With DFT (PBEsol), we obtain for the neutral N vacancy (site 3 of 4) in Nb3VN4 (space group P3m1) (32 atoms/cell) a density of states within about 0.4 eV of the Fermi level of 0.620 states/eV per atom.

Calculations on Sn-site Sb in A15 V3Sn (1 of 8 replaced) with DFT (PBEsol) yield a density of states within about 0.4 eV of the Fermi level of 1.327 states/eV per atom.

Calculations on a neutral H interstitial in Sc8Ta (space group I4/mmm) (27-atom cell) with r²SCAN+SOC yield a density of states within about 0.4 eV of the Fermi level of 1.359 states/eV per atom.

Calculations on Al substituting for Zn in Ca3ZnO (space group R-3m) (1 in 7) with DFT (PBEsol) yield a density of states within about 0.4 eV of the Fermi level of 0.612 states/eV per atom.

With r2SCAN meta-GGA, we obtain for neutral Hf on the Ti site in Hf2Ti2N3 (space group P-1) (35 atoms/cell) a density of states within about 0.4 eV of the Fermi level of 0.402 states/eV per atom.

With r²SCAN+rVV10, we obtain for Co-site Ir in TaCoCuAl (space group P4mm) (1 of 8 replaced) a density of states within about 0.4 eV of the Fermi level of 0.570 states/eV per atom.

Calculations on S-site Te (next to 2 Mo and 1 Ta) in Ta2NbMoS8 (space group Pmm2) (1 of 16 replaced) with r²SCAN+D3(BJ) yield a density of states within about 0.4 eV of the Fermi level of 0.513 states/eV per atom.

With r2SCAN meta-GGA, we obtain for a neutral Au vacancy (next to 3 Au, 2 Mg and 7 Pd) in Mg2Pd5Au5 (space group C2/m) (36-atom cell) a density of states within about 0.4 eV of the Fermi level of 0.372 states/eV per atom.

With DFT (PBEsol), we obtain for K-site Cs in KNaCd2Sb2 (space group P-3m1) (1 of 4 replaced) a density of states within about 0.4 eV of the Fermi level of 0.129 states/eV per atom.

Calculations on LaMn7O12 (space group Im-3) with r2SCAN meta-GGA yield a density of states within about 0.4 eV of the Fermi level of 0.155 states/eV per atom, a spin polarisation near the Fermi level of 99.87 % and a largest spin moment on one atom of 3.602 μB. Experiment gives LaMn7O12 (monoclinic quadruple perovskite I2/m, C2/m) an ordered moment of 3.86 μB (for Mn, 1.5 K, neutron powder diffraction).

With HSE06 hybrid DFT, we obtain for Fe-site Cu in FeCo2S4 (space group I4_1/amd) (1 of 4 replaced) (remark: doubtful: the cells may be in different spin or electronic states, so their differences needn't come from the stated change) a density of states within about 0.4 eV of the Fermi level of 0.296 states/eV per atom.

Calculations on LaCu4AsP2 (space group P4/nmm) with SOGGA yield a density of states within about 0.4 eV of the Fermi level of 0.190 states/eV per atom.

Calculations on CaPtAuAl2 (space group Fmm2) with DFT (PBEsol) yield a density of states within about 0.4 eV of the Fermi level of 0.476 states/eV per atom, a shear modulus (Hill average) of 26.09 GPa, a Young's modulus (Hill average) of 71.84 GPa, a Poisson's ratio (Hill average) of 0.377, a longitudinal speed of sound in a polycrystal of 3.966 km/s and a transverse speed of sound in a polycrystal of 1.764 km/s.

Calculations on W6PtAl (space group Pm-3) with r2SCAN meta-GGA yield a density of states within about 0.4 eV of the Fermi level of 0.465 states/eV per atom.

Calculations on neutral Ir on the Si site (site 2 of 2) in SrCaIr2Si2 (space group P4mm) (24 atoms/cell) with vdW-DF-cx yield a density of states within about 0.4 eV of the Fermi level of 0.515 states/eV per atom.

Calculations on Sc-site Ta (8-fold site) in Sc5Si3 (space group P6_3/mcm) (1 of 30 replaced) with r2SCAN meta-GGA yield a density of states within about 0.4 eV of the Fermi level of 0.619 states/eV per atom.

With HSE06 hybrid DFT, we obtain for Pd-site Co (next to 8 Pd and 4 Sc) in ScHfPd6 (space group P4/mmm) (1 of 24 replaced) (remark: doubtful) a density of states within about 0.4 eV of the Fermi level of 0.135 states/eV per atom.

With HSE06 hybrid DFT, we obtain for Fe-site Zn in KLaFe2O6 (space group P4/mmm) (1 of 8 replaced) a density of states within about 0.4 eV of the Fermi level of 0.068 states/eV per atom, a spin polarisation near the Fermi level of 93.51 %, a net spin moment of the cell of 26 μB and a largest spin moment on one atom of 3.667 μB.

With r2SCAN meta-GGA, we obtain for YRuCo2Ga4 (space group R-3m) a density of states within about 0.4 eV of the Fermi level of 0.539 states/eV per atom.

Calculations on Pd-site Cd in L12 VPd3 (1 of 24 replaced) with r2SCAN meta-GGA (remark: not the ground state; doubtful) yield a density of states within about 0.4 eV of the Fermi level of 0.774 states/eV per atom, a spin polarisation near the Fermi level of 59.76 % and a net spin moment of the cell of 13.93 μB.

With DFT-LDA, we obtain for Mn4VFeGe2N2 (space group I422) (remark: doubtful) a density of states within about 0.4 eV of the Fermi level of 1.012 states/eV per atom and a spin polarisation near the Fermi level of -17.13 %.

With SOGGA11, we obtain for Nb6Zr2VCr3 (space group Cmmm) a density of states within about 0.4 eV of the Fermi level of 1.236 states/eV per atom.

With DFT-LDA, we obtain for NbSe2 (space group P6_3/mmc) (remark: doubtful: the cell's symmetry or starting geometry may have kept it from a lower structure) a density of states within about 0.4 eV of the Fermi level of 0.642 states/eV per atom.

Calculations on Zn-site Ga in CuZnAs (space group F-43m) (1 of 8 replaced) with r2SCAN meta-GGA yield a density of states within about 0.4 eV of the Fermi level of 0.224 states/eV per atom.